DFT results

Within DFT-r2SCAN, TaVSe5 (I4mm) (at 4 GPa) is found to have a DOS within ~0.2 eV of E_F of 0.579 states/eV per atom. Within optB88-vdW, NbSiC₂ (P3m1, No. 156) (ordered P3m1 structure with 12% unlike-atom pairs) is found to have a DOS within ~0.4 eV of E_F of 0.243 states/eV per atom. RuCo₃PtSi₁₀ (Cm, No. 8) (at a pressure of 12 GPa) was studied in PET-OMAD-S (machine-learned potential), where its V/N equals 12.6 Å³ per atom. Within GFN1-xTB (tight binding), B3 aluminium phosphide (at the lattice parameters of GaP) is found to have a Hill-averaged shear modulus G_H of 35.66 GPa, a Young's modulus (Voigt–Reuss–Hill average) of 88.25 GPa, an elastic stiffness constant C11 of 89.34 GPa, an elastic stiffness constant C12 of 39.34 GPa, an elastic stiffness constant C44 of 45.25 GPa and a ν_H of 0.237. Experiment gives unstrained SiC (3C, F-43m) a band gap of 2.39 eV (298 K). Within B3LYP, 3C-silicon carbide (F-43m, No. 216) (biaxially strained by +3% in the (001) plane) is found to have a calculated band gap of 2.57 eV. WMoN2 (Pmm2) (-2% uniaxial strain along [100]) was studied in DFT-PBEsol, where its V/N equals 9.9 Å³ per atom. Within DFT-PBEsol, Mg3Ge2O7 (Cmc21) is found to have an electron band mass of 0.37 m₀. Within PET-OMAD-S (machine-learned potential), LiPtAgGa (F-43m) (remark: without LO-TO splitting) is found to have a highest optical phonon frequency at Γ of 350 1/cm. HfNb₃N₄ (C2/m, No. 12) was studied in r2SCAN+rVV10 (remark: doubtful: it includes the strain energy of another functional's geometry), where its E − E(Imm2 ordering) equals -6.078 meV/atom. BaSrH₄ (P4/mmm, No. 123) was studied in DFT (LDA), where its ΔE_f equals -0.71 eV atom⁻¹. tantalum(V) nitride (Cmcm, No. 63) (biaxially strained by -1.6% in the (001) plane) was studied in DFT-PBE, where its calculated minimum direct band gap equals 1.490 eV. Within rev-vdW-DF2, MgGeO₂ (P4/nmm, No. 129) is found to have an electron band mass of 0.44 m₀. Within DFT-r2SCAN, NbTaRuCo5 (Pmm2) is found to have a V/N of 12.2 Å³ per atom. Within DFT-PBE, HfTiV2O8 (P2) (-1.6% biaxial strain in the (001) plane) (remark: doubtful) is found to have a strain energy of 5.563 meV/atom. Within MACE-MPA-0+D3(BJ) (machine-learned potential), ZrTi₃O₈ (Cm, No. 8) is found to have a V/N of 12.9 Å³ per atom. Within GW (G₀W₀@PBEsol), cubic perovskite calcium tin oxide (Pm-3m, No. 221) is found to have a calculated minimum direct band gap of 4.590 eV. BaCaF₄ (P4/mmm, No. 123) was studied in DFT-PBE, where its min. optical phonon freq. at Γ (imag. as negative) equals 122.6 1/cm, its ⟨ε_∞⟩ equals 2.323, its directionally averaged long-wavelength refractive index equals 1.524 and its extraordinary minus ordinary refractive index equals 0.009. Within PET-OMat-S (machine-learned potential), delta-TiH2 (Fm-3m) (at 3 GPa) is found to have a min. optical phonon freq. at Γ (imag. as negative) of 1125 1/cm. Within HSE03, Ba₂ZrTiO₆ (P4/mmm, No. 123) (at a pressure of 4 GPa) is found to have a calculated minimum direct band gap of 3.700 eV. Within DFT-r2SCAN, Mn4C2AsCl (P-6m2) is found to have a D_calc of 6.033 g/cm3, an avg. NN distance r_NN of 2.191 Å, a lattice parameter along the a axis of 3.137 Å, a c lattice constant of 11.44 Å and an avg. NN distance at the Mn site (3 neighbors) of 2.048 Å. Within GW (G₀W₀@PBE), InAl₂N₃ (I-4m2, No. 119) is found to have a calculated minimum direct band gap of 2.921 eV. Within DFT-PBEsol, LuAl₃C₃ (P6₃/mmc, No. 194) (at the lattice parameters of ScAl₃C₃) is found to have an avg. NN distance r_NN of 2.050 Å and an avg. NN distance at the Lu site (6 neighbors) of 2.440 Å. Within DFT-PBEsol, WNb₃ (P4/mmm, No. 123) (biaxially strained by -0.8% in the (100) plane) is found to have a V/N of 16.9 Å³ per atom. When Nb3Sn (Pm-3n) is measured, the volume is 18.33 Å³/atom (diffraction). Within DFT-r2SCAN, A15 niobium stannide is found to have a V/N of 18.6 Å³ per atom.